Computed values

SnPt2Ba5 (space group #140) | DFT-PBEsol | average volume per atom: 35.0 Å³/atom
ZnCdGeSe4 (space group #82), -4.5% biaxial strain parallel to (001), zero out-of-plane strain | DFT (r2SCAN) | elastic strain energy: 40.05 meV/atom | average of the two in-plane principal stresses (tension taken as positive): -6.164 GPa
RuZrSi (space group #129) | MACE-MPA-0 (machine-learned potential) | structural energy difference relative to the Pnma form: 134.9 meV/atom
Cd4MgSe2Te3 (space group #160) | PBEsol+D3 | calculated E_gap: 0.38 eV
W3Ti2 (space group #166) | DFT (r2SCAN) | average volume per atom: 16.0 Å³/atom
Ge3STe2 (space group #8) | DFT (r2SCAN) | electron band mass: 0.21 m_e
L12 TiCo3 (space group Pm-3m), +1.5% biaxial strain in the (110) plane | MVS (remark: doubtful) | net spin moment: 0.70 μ_B/atom
Bi2FeSrO6 (space group #146), +1% strain applied along the [0001] axis | PBEsol+DMFT | largest persistent d-electron local moment in the paramagnet: 4.703 μB | largest instantaneous d-electron local moment: 4.732 μB
SrPbSn2O6 (space group I-42m), +1.5% biaxial strain in the (100) plane | r2SCANh | calculated E_gap: 2.82 eV
Ru3Ni (space group Imm2) | HSE03 | density of states N(E) averaged over approximately EF ± 0.2 eV: 0.736 states/eV per atom | avg. Fermi velocity vF: 4.618 10⁵ m/s | isotropic shear modulus μ (Hill approximation): 151.2 GPa | Hill Young's modulus EH: 391.8 GPa | Hill-averaged Poisson ratio: 0.295 | aggregate compressional wave velocity VP: 6.622 km/s
FeSc3S6 (space group #148), ferromagnetically ordered | hybrid DFT (HSE06) | net spin moment: 0.10 μ_B/atom
NbYSe4 (space group #15), (100) plane strained biaxially by +1.5% | hybrid DFT (HSE06) | calculated E_gap: 0.53 eV
ThSeF2 (space group #59) | DFT-PBEsol | ε(0): 20.2
Al2Co2Ir2CuHf (space group #115) | MACE-MPA-0 (machine-learned potential) | B0: 201 GPa
Ni2PtCo3 (space group #156) | DFT (LDA) (remark: doubtful) | MAE (positive for easy axis): 0.144 meV/atom | MAE density (easy axis if positive): 2.079 MJ/m³
CrCs2ClBr5 (space group #107), (001) plane strained biaxially by +2.4% | DFT (r2SCAN) | net spin moment: 0.24 μ_B/atom
Co6BGe2 (space group #189) | DFT (r2SCAN) | net spin moment: 0.81 μ_B/atom
GeSnS2Te2 (space group #164) | r2SCAN+D3(BJ) | density of states N(E) averaged over approximately EF ± 0.2 eV: 0.337 states/eV per atom
RuSrO3 (space group #140) | DFT-PBEsol | density of states N(E) averaged over approximately EF ± 0.2 eV: 0.529 states/eV per atom | degree of spin polarisation around EF: -20.11 % | highest spin moment of any atom: 0.867 μB; vs lab value: RuSrO3 (Pnma): ordered moment 1.4 μB (for Ru, neutron powder diffraction)
WTiHf4 (space group #38) | N12 | calculated E_gap: 0.00 eV
NbGe (space group #71) | DFT (LDA) | density of states N(E) averaged over approximately EF ± 0.2 eV: 0.304 states/eV per atom | avg. Fermi velocity vF: 3.269 10⁵ m/s
Mg5HgS4Se2 (space group P3m1), -4.5% biaxial strain in the (11-20) plane | WC | hole conductivity effective mass (directional harmonic mean): 0.551 m_e | elastic strain energy: 14.76 meV/atom | average of the two in-plane principal stresses (tension taken as positive): -1.763 GPa
ZrLuN2 (space group #123) | AM05 | c13: 89.93 GPa | c33: 502.5 GPa | c44: 155.4 GPa | Hill-averaged Poisson ratio: 0.198 | aggregate compressional wave velocity VP: 6.782 km/s | vt (polycrystal): 4.163 km/s
BN (space group #42) | r2SCAN+rVV10 | hole conductivity effective mass (directional harmonic mean): 0.929 m_e
CrRbTe2 (space group #15) | PET-OMat-S (machine-learned potential) | θD from the mean sound velocity: 93.43 K
W2TiSiC4 (space group P3m1) | DFT (LDA) | density of states N(E) averaged over approximately EF ± 0.2 eV: 0.481 states/eV per atom
ScFeBi2O6 (space group #123) | SCAN (remark: doubtful) | density of states N(E) averaged over approximately EF ± 0.2 eV: 0.522 states/eV per atom | highest spin moment of any atom: 1.888 μB
ZnMgCa2N (space group #123) | DFT-PBEsol | enthalpy of formation: -0.48 eV/atom
C10H10Au2Cl2N2Se2 (space group #2) | HSE06+D3 | calculated E_gap: 2.95 eV
CuNa6S4 (space group #186) | DFT-PBEsol | average volume per atom: 20.8 Å³/atom
IrNaS2 (space group #164) | DFT (LDA) | calculated E_gap: 0.99 eV
PbSnGe4Si10 (space group #38), (010) plane strained biaxially by +1.5% | GFN1-xTB (tight binding) | elastic strain energy: 4.339 meV/atom | average of the two in-plane principal stresses (tension taken as positive): 1.941 GPa